Formula & Symmetry & Case & Functional & Result & experimental value \\
\hline
GaAlSb2 & P3m1 & - & DFT-PBEsol & lattice constant a 4.340 angstrom; c-axis length 21.23 angstrom; ρ 4.896 g cm⁻³; average nearest-neighbor distance ⟨d$_{NN}$⟩ 2.652 angstrom; shortest center-to-vertex distance in the Ga coordination polyhedron 2.642 angstrom; d$_{max}$ from Ga to its first coordination shell 2.654 angstrom & - \\
Cs$_2$Rb$_3$Fe$_3$O$_6$ & I$\bar{4}$2d, #122 & - & PBE+U & lattice constant a 8.976 angstrom; c-axis length 15.16 angstrom & - \\
KH$_2$PO$_3$S & Cm, #8 & ε$_{biax}$ = +0.5% in the (010) plane & DFT-PBEsol & lattice constant a 6.522 angstrom; unit-cell parameter b 6.237 angstrom; c-axis length 5.936 angstrom; ρ 2.218 g cm⁻³; average nearest-neighbor distance ⟨d$_{NN}$⟩ 1.505 angstrom; shortest center-to-vertex distance in the P coordination polyhedron 1.555 angstrom & KH2PO3S (Cm): a = 6.549, b = 6.317, c = 5.894 Å (293 K, X-ray diffraction, on the paper's own axes) \\
ZrRuSi & P-62m & at 6 GPa & DFT-PBEsol & lattice constant a 6.588 angstrom; c-axis length 3.626 angstrom; ρ 8.055 g cm⁻³; average nearest-neighbor distance ⟨d$_{NN}$⟩ 2.538 angstrom; shortest center-to-vertex distance in the Zr coordination polyhedron 2.687 angstrom; d$_{max}$ from Zr to its first coordination shell 2.991 angstrom & ZrRuSi (P-62m) at ambient pressure: a = 6.684, c = 3.672 Å (diffraction) \\
tetragonal BTO & - & ε$_{biax}$ = +1.2% in the (110) plane & DFT-PBE & lattice constant a 3.998 angstrom; c-axis length 4.253 angstrom; ρ 5.697 g cm⁻³; average nearest-neighbor distance ⟨d$_{NN}$⟩ 2.088 angstrom; shortest center-to-vertex distance in the Ba coordination polyhedron 2.809 angstrom; d$_{max}$ from Ba to its first coordination shell 3.032 angstrom & unstrained BaTiO3 (tetragonal, P4mm): a = 3.995, c = 4.034 Å (298 K), density 6.01 g/cm³ (single crystal) \\
Ni$_2$CuAl$_2$ & P3m1, #156 & - & DFT-PBEsol & lattice constant a 3.944 angstrom; c-axis length 4.825 angstrom; ρ 6.002 g cm⁻³; average nearest-neighbor distance ⟨d$_{NN}$⟩ 2.368 angstrom & - \\
Ti2NiB2 & Cmcm & - & DFT-PBE & lattice constant a 3.260 angstrom; unit-cell parameter b 9.777 angstrom; c-axis length 13.24 angstrom & - \\
AsSbSTe$_2$ & R3m, #160 & under 1 GPa pressure & PBE+D3(BJ) & lattice constant a 3.995 angstrom; c-axis length 28.08 angstrom; ρ 6.212 g cm⁻³; average nearest-neighbor distance ⟨d$_{NN}$⟩ 2.818 angstrom; shortest center-to-vertex distance in the Sb coordination polyhedron 2.834 angstrom; d$_{max}$ from Sb to its first coordination shell 2.947 angstrom & - \\
SiO$_2$ (silicon dioxide) & P3$_1$21, #152 & - & DFT (LDA) & lattice constant a 4.877 angstrom; c-axis length 5.382 angstrom; ρ 2.699 g cm⁻³; average nearest-neighbor distance ⟨d$_{NN}$⟩ 1.613 angstrom; shortest center-to-vertex distance in the Si coordination polyhedron 1.613 angstrom; d$_{max}$ from Si to its first coordination shell 1.619 angstrom & a = 4.913, c = 5.405 Å (α-quartz), density 2.65 g/cm³ (α-quartz (low quartz)) \\
CuBiSCl$_2$ & Cmcm, #63 & uniaxial [010] strain of -2% & DFT-PBE & lattice constant a 4.111 angstrom; unit-cell parameter b 12.87 angstrom; c-axis length 8.484 angstrom; ρ 5.556 g cm⁻³; average nearest-neighbor distance ⟨d$_{NN}$⟩ 2.559 angstrom; shortest center-to-vertex distance in the Bi coordination polyhedron 2.728 angstrom & CuBiSCl2 (Cmcm): a = 3.969, b = 12.786, c = 8.597 Å (diffraction, on the paper's own axes) \\
KLaHf$_2$O$_6$ & P4/mmm, #123 & - & DFT-r2SCAN & lattice constant a 4.079 angstrom; c-axis length 8.236 angstrom; ρ 7.646 g cm⁻³; average nearest-neighbor distance ⟨d$_{NN}$⟩ 2.203 angstrom & - \\
Sn$_2$PtSe$_6$ & P$\bar{3}$m1, #164 & uniaxial [11$\bar{2}$0] strain of -2.4% & PBE+D3(BJ) & lattice constant a 3.812 angstrom; c-axis length 16.91 angstrom; ρ 7.181 g cm⁻³; average nearest-neighbor distance ⟨d$_{NN}$⟩ 2.646 angstrom; shortest center-to-vertex distance in the Sn coordination polyhedron 2.706 angstrom; d$_{max}$ from Sn to its first coordination shell 2.732 angstrom & - \\